When Sr2HfSnO6 (space group I4/m, No. 87) is calculated with DFT (PBE) (remark: doubtful: it includes the strain energy of another functional's geometry), the energy of formation is -2.8 eV/atom.
Measurements on LiBiO2 (Ibam) find a volume of 14.51 Å³/atom (diffraction). We ran revPBE+D3(BJ) on LiBiO2 (space group P4mm, No. 99) and found that its volume is 14 Å³/atom.
When ZrHf2S4Se2 (space group P3m1, No. 156) (biaxially strained by +1% in the (0001) plane) is calculated with PBE+D3(BJ), the mean electron mass is 0.57 m_e.
When AlGa3O6 (space group Cm, No. 8) (biaxially strained by +1% in the (010) plane) is calculated with DFT (PBE), the hole mass (harmonic mean over directions) is 3.338 m_e.
When B2NAs (space group Imm2, No. 44) (at the lattice parameters of B2NP) is calculated with rVV10, the density of states within about 0.4 eV of the Fermi level is 0.052 states/eV per atom.
When In3Al3As2Sb4 (space group Cm, No. 8) (uniaxial strain ∥ [001]: +0.75%) is calculated with DFT (PBE), the lattice constant a is 19.22 Å, the lattice constant b is 4.439 Å, the lattice constant c is 8.976 Å, the density is 4.747 g/cm³, the mean distance to the nearest neighbour is 2.667 Å and the shortest distance from Al to its first shell of neighbours is 2.592 Å.
We ran PET-OMat-S (machine-learned potential) on PtNiGe2 (space group Pmc21) (-1.2% uniaxial strain along [010]) and found that its energy relative to the unstrained cell is 0.711 meV/atom and its uniaxial stress, positive in tension is -1.274 GPa.
We ran DFT (PBEsol) on Ta2Nb2WC5 (space group R-3m, No. 166) and found that its energy of formation is -0.5 eV/atom.
When LiCo2O4 (space group Imma, No. 74) is calculated with r2SCAN meta-GGA, the volume is 9 Å³/atom.
When WMo3Se8 (space group Pmm2) (+2.25% uniaxial strain along [100], other dimensions held) is calculated with GFN1-xTB (tight binding) (remark: doubtful: it relaxed to a cell whose proportions differ from the given one's by over 8%), the calculated smallest direct gap is 1.127 eV.
We ran PBEsol+U on Ca2TiSnO6 (space group P4/mmm, No. 123) (remark: doubtful) and found that its mean electron mass is 0.73 m_e.
When orthorhombic BaI2 (space group Pnma) (+2.25% uniaxial strain along [100], other dimensions held) is calculated with PBE0, the calculated band gap is 5.2 eV.
When Mg5Cu2O7 (space group I4/mmm, No. 139) is calculated with SevenNet-0 (machine-learned potential), the shear modulus (Hill average) is 61.94 GPa, the Young's modulus (Hill average) is 164.0 GPa, the elastic constant C11 is 253.6 GPa, the elastic constant C12 is 81.66 GPa, the elastic constant C13 is 126.4 GPa and the elastic constant C33 is 223.0 GPa.
We ran DFT (PBEsol) on HfWO5 (space group Pmn21) and found that its density is 7.410 g/cm³, its mean distance to the nearest neighbour is 1.888 Å, its lattice constant a is 3.824 Å, its lattice constant b is 3.912 Å, its lattice constant c is 13.25 Å and its mean distance from the Hf site to its first shell of neighbours is 1.972 Å.
We ran r2SCAN meta-GGA on Hg6S2Se3Te (space group P3m1) (-1% biaxial strain in the (0001) plane) and found that its calculated band gap is 0.0 eV.
When Sr2RuSnO6 (space group P4/mbm, No. 127) is calculated with DFT (PBE) (remark: doubtful: it includes the strain energy of another functional's geometry), the energy relative to the I4/m order is -26.65 meV/atom.